When WTaAl2 (space group P4/mmm, #123) is calculated with r²SCAN, the volume is 16 Å³ per atom. We ran GFN1-xTB (tight binding) on zinc-blende gallium monoarsenide (space group F-43m, #216) (-1.2% biaxial strain in the (001) plane) and found that its volume is 24 Å³ per atom. Experiment gives unstrained GaAs (F-43m) a volume of 22.59 Å³/atom (diffraction). We ran PBEsol on Al2Cu (space group Immm, #71) and found that its volume is 14 Å³ per atom. When Al2Cu (I4/mcm) is measured, the volume is 14.96 Å³/atom (diffraction). We ran EAM (force field) on gold (Au) (space group Fm-3m, #225) (-2% biaxial strain in the (001) plane) and found that its volume is 17 Å³ per atom. Experimentally, unstrained Au (Fm-3m) has a volume of 16.96 Å³/atom (diffraction).